LaB₄N₅ (P2₁, monoclinic) by r2SCAN+rVV10 -> magnetic moment 0.00 μ_B/atom
Mo₅SiSb₂ (I4/mcm, tetragonal), compare: mixture by RPBE against the same mixture -> energy above the competing-phase mixture (RPBE) 260 meV atom⁻¹
CaSm₂Pd₂ (C2/m, monoclinic) by r2SCAN -> ρ 6.90 g/cm3, total DOS at the Fermi energy 0.73 per eV per atom
Rb₄PtBi₂ (C2/m, monoclinic) by r2SCAN+rVV10 -> cell volume per atom 38.8 Å^3/atom
HfN/HfO₂ (2.83 nm)/SiO₂ (0.5 nm) gate stack with 1 Al in the cap plane and 2 C plus 1 N in the oxygen plane by PBEsol rigid separation -> interfacial separation energy 8.26 J m⁻²
half-Heusler TiFeSb by r2SCAN -> cell volume per atom 18.0 Å^3/atom
40 nm of Si with 6×10²⁰ cm⁻³ As on 1×10¹⁸ cm⁻³ B, after 0.0015 s at 1250 °C with 4 times the interstitials by r2SCAN solubility by mass action in a pair-diffusion simulation -> active dopant concentration at the surface 23.4 10¹⁹ cm⁻³
vaterite-type YBO3 (C2/c) by r2SCAN -> magnetic moment 0.00 μ_B/atom
CsPd₂P₂(001) (I4/mmm, tetragonal), another cut by PBE -> E_surf 0.45 J m⁻²
PdGa (P213) by r2SCAN -> E_form -0.66 eV atom⁻¹ [measured: formation enthalpy -143.2 kJ/mol (powder, direct synthesis calorimetry)]
Ba2PtH (P3m1) by r2SCAN+rVV10 -> E_form -0.60 eV atom⁻¹
zinc-blende GaP (F-43m), (110) surface by r2SCAN -> electron affinity (EA) from the exchange-correlation functional used for the slab 3.66 eV, ionization potential (same functional as the slab calculation) 5.51 eV [measured: electron affinity 3.45 eV (single crystal, (110) face, cleaved surface, approximate preliminary value, photoemission), ionisation energy 6.01 eV ((110) face)]
ThIr₂B₂ (Fddd, orthorhombic) by PBE -> magnetic moment 0.00 μ_B/atom
RbTa₃SnSb₄ (P6/mmm, hexagonal) by r2SCAN+rVV10 -> ρ 7.86 g/cm3, signed distance to the hull of all other phases (positive above) 26 meV atom⁻¹, cohesive energy 4.76 eV atom⁻¹, total DOS at the Fermi energy 0.22 per eV per atom
TaIrSn (F-43m), (110) surface by PET-MAD, on a structure that it relaxed and DFT didn't -> C adsorption energy from a machine-learned potential (structure relaxed with the same potential) 1.93 eV, O adsorption energy from a machine-learned potential (structure relaxed with the same potential) -2.34 eV, E_ads(C) − E_ads(O) (MLIP relaxation and energies) 4.28 eV
Pd₉B (P1̄, triclinic) by r2SCAN (remark: the magnetic order is undecided) -> magnetic moment 0.09 μ_B/atom